Computed values

Compound & Space group & System & Theory & Remark & Result & experimental value \\
\hline
CsRh2Sb2 & I4/mmm & - & r2SCAN & - & phonon-limited resistivity at 300 K along the best direction 20.28 μΩ cm & - \\
Ba2ZnTeO6 & Fm-3m & - & an optimally tuned hybrid (PBE-based) & - & tuned share of exact exchange at short range 24.4 %; spread of the Wannier function that it's tuned on 1.32 Å² & - \\
Hg2 S3 Se1 Sr2 & Pm & - & PBEsol & - & net moment 0.0 μB/atom & - \\
As3 Li1 Si2 & Cc & - & GW (G0W0@r²SCAN) & - & theoretical band gap 1.4 eV & - \\
CdGa2O4 spinel & - & - & HSE06 & - & theoretical least direct gap 3.50 eV & band gap 3.5 eV (powder, diffuse reflectance) \\
PtSbS & P213 & - & r2SCAN & - & net moment 0.0 μB/atom & - \\
Na2 O7 Si3 & Cmc2_1 & - & r²SCAN+rVV10 & - & density 2.47 g/cm³; energy above competing phases 13 meV/atom; cohesive energy 5.87 eV/atom & - \\
As2 Mg1 Pb2 & P-3m1 & - & r²SCAN+rVV10 & - & volume 26 Å³/atom & - \\
Be2 Os1 Si2 & R-3m & - & r2SCAN & - & density 7.72 g/cm³; cohesive energy 5.03 eV/atom; states at Fermi level 0.08 per eV per atom & - \\
MgCrO4 & Cmcm & temperature: 300 & r2SCAN & - & lattice thermal conductivity in its best direction at 300 K by the Boltzmann equation in r2SCAN 13.62 W/(m K); lattice thermal conductivity in its worst direction at 300 K by the Boltzmann equation in r2SCAN 7.41 W/(m K); ratio of the best direction's lattice thermal conductivity to the worst's at 300 K by the Boltzmann equation in r2SCAN 1.84; mean lattice thermal conductivity with one isotope of each element at 300 K by the Boltzmann equation in r2SCAN 9.86 W/(m K); mean width of the phonons, as a share of their frequency, at 300 K by the Boltzmann equation in r2SCAN 1.5 %; share of the lattice thermal conductivity that is tunnelling between modes at 300 K by the Boltzmann equation in r2SCAN 3 % & - \\
Al1 Ba2 Ge2 Zn1 & P-6m2 & - & isotropic Eliashberg theory in PBEsol & - & superconducting temperature by isotropic Eliashberg theory 5.4 K & - \\
Cu1 F1 Pb1 Se1 & P4/nmm & - & an optimally tuned hybrid (PBE-based, with a spin-orbit correction) & - & theoretical excess of the least direct gap over the band gap, by the optimally tuned hybrid 0.38 eV & - \\
Al4 Li1 Ni2 & I4_1/amd & - & r2SCAN & - & density 4.08 g/cm³; energy above competing phases 22 meV/atom; cohesive energy 4.10 eV/atom; states at Fermi level 0.35 per eV per atom & - \\
In1 Pd2 Ti2 & P4/mbm & - & r2SCAN & the magnetic order is undecided & size of the spin polarisation at Fermi level 28 % & - \\
Sr2GaNbO6 & I4/m & - & r²SCAN+rVV10 & - & net moment 0.0 μB/atom & - \\
B1 C2 K3 N2 & Imm2 & - & r²SCAN+rVV10 & - & volume 18 Å³/atom & - \\
Nd2 O5 Se2 Ti2 & Cmmm & - & r2SCAN & - & static permittivity 59 & - \\
K2Ba2Pt & P3m1 & - & r²SCAN+rVV10 & - & bulk modulus 9 GPa; shear modulus 3 GPa; Young's modulus 9 GPa & - \\
B4 Mo1 U1 & P6/mmm & - & r2SCAN & - & net moment 0.2 μB/atom & - \\
Na2TiO3 & C2/c & - & HSE06, of the electrons alone, at long wavelengths & - & birefringence 0.269; refractive index 1.913 & - \\
Ag1 La1 Te2 & P-42_1m & - & r2SCAN & without LO-TO splitting & top optical phonon 145 cm-1 & - \\
Li3NbO4 & Pmmn & - & LDA & - & density 3.70 g/cm³ & - \\
F1 Sm1 Te1 & P4/nmm & - & r²SCAN+rVV10 & 4f moments left out & net moment 0.0 μB/atom & - \\
F3 Nb1 O1 & Cmcm & - & r²SCAN+rVV10 & - & energy above competing phases -42 meV/atom & - \\